formula	space group	case	theory	result	experiment
wurtzite GaP	P6₃mc, no. 186	-	PBE	volume per atom 20.8 Å³ per atom	GaP (F-43m): volume = 20.24 Å³/atom (diffraction)
NbWSe₂Te₂	P-6m2, no. 187	Ta atom occupying a W lattice site (TaW), 1 of 4 replaced	rev-vdW-DF2	unit-cell parameter a 3.503 Å; c 13.40 Å; mean dopant-site bond length (CN = 6) 2.793 Å; relative change in volume per atom 1.078 %	-